Calculated properties

Q: What does GGA-PBEsol give for Be4Li2NaKSb2P2 [Cm, #8]?
A: The GH is 26.34 GPa, the isotropic Young's modulus in the Voigt–Reuss–Hill (VRH) scheme is 65.84 GPa, the ω_max(Γ) of the simulation cell is 613.9 cm-1, the isotropic Poisson ratio (VRH) is 0.250, the longitudinal sound speed in the polycrystalline material is 4.991 km/s and the transverse acoustic velocity vT in polycrystalline form is 2.882 km/s.

Q: What does MACE-MPA-0 (machine-learned potential) give for TaTiW6 [P4/mmm] (remark: without LO-TO splitting)?
A: The top zone-centre optical mode is 285 cm-1.

Task: estimate the DD-RSH-CAM result for GaAl5N6 [P3m1] (-2% uniaxial strain along [0001]).
Answer: calculated band gap Eg 5.03 eV

Q: What does DFT-LDA give for GaLuRb2Br5Cl [P1, #1] (remark: doubtful: it includes the strain energy of another functional's geometry)?
A: The ΔH_mix relative to Rb2LuGaBr6 (R-3) and Rb2LuGaCl6 (R-3) is -3.284 meV atom⁻¹.

Q: What does r2SCAN+rVV10 give for Au2Ga2S3Se [C2] (on the lattice of Ag2Ga2S3Se)?
A: The calculated band gap Eg is 1.47 eV.

Task: estimate the r2SCAN meta-GGA result for NiCaBaSbO6 [F-43m, #216] (remark: doubtful: the cell and its end members may not have kept one structure).
Answer: ΔH_mix relative to Ba2NiSbO6 (Fm-3m) and Ca2NiSbO6 (Fm-3m) 22.72 meV atom⁻¹

Q: What does GGA-PBEsol give for ZnAs [Pbca] (at 8 GPa)?
A: The lowest zone-center optical phonon frequency (negative if imaginary) is 43.86 cm-1, the mean κ_lat (T = 300 K) is 3.317 W/mK and the directionally averaged lattice thermal conductivity at 300 K without isotope scattering is 3.334 W/mK.
When ZnAs (Pbca) at ambient pressure is measured, the thermal conductivity is 2 W/(m K) (295 K, total conductivity measured at 2-400 K).

Task: estimate the DFT-LDA result for Zn3V [P63/mmc, #194].
Answer: magnetization M 0.15 μB/atom

Q: What does DFT-LDA give for Pd3Pt6ScY2 [C2/m, #12] (remark: doubtful: it includes the strain energy of another functional's geometry)?
A: The ΔH_mix relative to YPt2Pd (P4/mmm) and ScPt2Pd (P4/mmm) is 9.563 meV atom⁻¹.

Task: estimate the HSE06 hybrid DFT result for GaPtV6 [Pm-3, #200] (remark: doubtful).
Answer: average DOS within approximately ±0.2 eV of the Fermi level 0.643 states/eV per atom

Task: estimate the HSE06 hybrid DFT result for Al3GaAsSb3 [Amm2, #38] (at 4 gigapascals).
Answer: V/N 26.1 Å^3/atom

Task: estimate the r2SCAN meta-GGA result for Be3MgS2Te2 [Amm2, #38].
Answer: density 3.761 g/cm^3, average distance from each atom to its closest neighbor 2.278 Å, lattice constant a 3.823 Å, b 7.892 Å, unit cell dimension c 10.85 Å and ⟨d⟩ from the Be site to its 4 NNs 2.328 Å